DFT results

[PBEsol] RuO2 [P42/mnm], (001) surface, 7.7 Å film: electron work function = 4.37 eV; vs experiment: RuO2 (P42/mnm): work function = 4.9 eV
[PBE] CSi5 [P3m1], As substituting for Si (site 2 of 5), 1 in 20: density of electronic states g(E) within roughly 0.4 eV on either side of the Fermi level = 0.155 states/eV per atom
[HSE06] indium(I) chloride (InCl), isolated sheet: ionization potential (IP) = 5.67 eV
[PBE+D3] ZnSnO3 [C2/m], (100) surface, 6.3 Å film: CBM depth below vacuum = 5.66 eV
[PBE] InAlO3 [R3c], (11-20) surface, 7.7 Å film: CBM depth below vacuum = 4.73 eV
[PBE] BaSrHf2O6 (barium strontium hafnium oxide) [Cmmm, #65]: orientationally averaged electronic relative permittivity ε_r,∞ = 4.505, directionally averaged long-wavelength refractive index = 2.123
[LDA] CdBiS2Cl(001) slab [Pnma, #62], 12.5-Å-thick slab: specific surface energy = 0.58 J m-2
[PBEsol+D3(BJ)-ATM] ordered Zn0.5Hg0.5Te [P-4m2, #115]: bulk elastic modulus = 51 GPa
[PBE] Cs2PtC2 (cesium platinum carbide) [P-3m1, #164], (11-20) slab, 5.8-Å-thick slab: specific surface energy = 0.15 J m-2
[PBE] ordered Cd0.2Hg0.8Se(100) slab [I-4m2, #119], 4.4-Å-thick slab: specific surface energy = 0.11 J m-2
[PW91] disilicon dinitride oxide (Si2N2O) [Cmc2_1, #36], (010) slab, 11.0-Å-thick slab: ionization potential (IP) = 6.60 eV
[PBE+D3(BJ)] ordered GaTe0.5Se0.5 [P3m1, #156], isolated sheet, 1 ML: E_form = -0.35 eV atom⁻¹
[PBE] Ca4P2O [I4/mmm, #139], Cl replacing O, on 1 of 5 sublattice sites: calculated largest E_g near the Fermi energy = 1.441 eV, calculated energy gap between occupied and unoccupied states = 0.000 eV
[PBEsol] rutile chromium dioxide: density of electronic states g(E) within roughly 0.2 eV on either side of the Fermi level = 0.247 states/eV per atom, spin polarisation of the electronic states near the Fermi level = 100 %, maximum local spin moment = 1.718 μB
[HSE06@PBE] ordered AlSe0.5S0.5 [P6_3mc, #186], isolated sheet, number of layers: 3 (remark: doubtful): ionization potential (IP) = 6.23 eV
[r2SCAN+SOC] MnP-type PdSn(001) slab, 6.3-Å-thick slab: electron work function = 4.35 eV
[HSE06] boron arsenide (BAs) [Fmm2, #42], isolated sheet, number of layers: 3: calculated minimum vertical band gap = 0.930 eV; vs experiment: bulk BAs (F-43m): smallest direct gap = 4.12 eV (298 K, ellipsometry)
[PET-MAD-S 1.6 (machine-learned potential)] ordered Hf0.2Ti0.8N [R-3m, #166]: Hill shear modulus = 150.4 GPa, Young's modulus E in the Hill approximation = 375.1 GPa, elastic stiffness coefficient c11 = 432.9 GPa, elastic stiffness coefficient c12 = 134.9 GPa, elastic stiffness coefficient c13 = 170.0 GPa, elastic stiffness coefficient c33 = 405.8 GPa; vs experiment: Hf0.2Ti0.8N (alloy, Fm-3m): Young's modulus = 447 GPa (film, Berkovich nanoindentation)
[r²SCAN] ordered Sn0.5Ge0.5Te(110) slab [P4/mmm, #123], 12.2-Å-thick slab: ionization potential (IP) = 4.14 eV
[PBEsol] Si2CGe(010) slab [Cm, #8], 6.8-Å-thick slab: CBM depth below vacuum = 4.72 eV
[PBEsol] Mg2CdZnTe4 (magnesium cadmium zinc telluride) [P3m1, #156], neutral Li interstitial defect, 32-atom supercell, referenced to the pure elements (remark: doubtful: it includes the strain energy of another functional's geometry): defect formation energy = -0.06 eV
[PET-OMat-S (machine-learned potential)] SnSi5GeC5 [Cm]: speed of sound (longitudinal, polycrystalline) = 8.565 km s⁻¹, transverse elastic wave velocity in the polycrystal = 5.221 km s⁻¹, θ_D from the mean sound velocity = 732.5 K
[PBEsol] AgCu7O4 (silver copper oxide) [P2/m, #10], neutral Cu vacancy (site 4 of 4), cell size N_atoms = 24: average nearest-neighbor outward relaxation at the defect site = -0.161 angstrom, largest atomic shift in the host crystal = 0.163 angstrom
[PET-OMAD-S+D3(BJ) (machine-learned potential)] K4AgAuAs2 [C2/m]: Hill shear modulus = 15.35 GPa, Young's modulus E in the Hill approximation = 38.67 GPa, highest Γ-point phonon frequency of the simulation cell = 233.2 cm-1, energy relative to the composition-weighted average of K2AgAs and K2AuAs in their Cmcm forms = -2.379 meV per atom, Poisson's ratio from the Hill-averaged bulk and shear moduli = 0.260, speed of sound (longitudinal, polycrystalline) = 3.138 km s⁻¹
[HSE06] ordered Si0.5Ge0.5(010) slab [Imm2, #44], hydrogen-terminated film, 19.4 Å thick: CBM depth below vacuum = 3.68 eV
[PBE] alpha-quartz SiO2 [P3221], B substituting for Si, 1 in 9: total spin magnetic moment of the cell = 1 μB, maximum local spin moment = 0.183 μB
[PET-OMat-S (machine-learned potential)] NaMnH4 (sodium manganese hydride) [Cmmm, #65], (010) slab, 10.2-Å-thick slab: specific surface energy = 0.08 J m-2
[LDA] γ-indium monoselenide, isolated sheet, number of layers: 2: CBM depth below vacuum = 4.77 eV; vs experiment: InSe (layered, R3m): electron affinity = 4.45 eV (few layers)
[HSE06@PBE] MgTa2O6 [P42/mnm], Nb substituting for Ta, 1 in 8: calculated largest E_g near the Fermi energy = 4.626 eV, calculated energy gap between occupied and unoccupied states = 4.626 eV; vs experiment: MgTa2O6 (P42/mnm): optical gap = 4.28 eV (at an unstated temperature, from the absorption edge in transmission, on a single crystal)
[PBEsol] Ca4Se3O [Pm-3m, #221]: transverse elastic wave velocity in the polycrystal = 3.234 km s⁻¹, θ_D from the mean sound velocity = 374.9 K
[LAK] Na8TiSiO8 [P1] (remark: doubtful: it includes the strain energy of another functional's geometry): E_form = -2.37 eV atom⁻¹
[r²SCAN] GaAl2As3 [Imm2] (remark: doubtful: it includes the strain energy of another functional's geometry): E_form = -0.57 eV atom⁻¹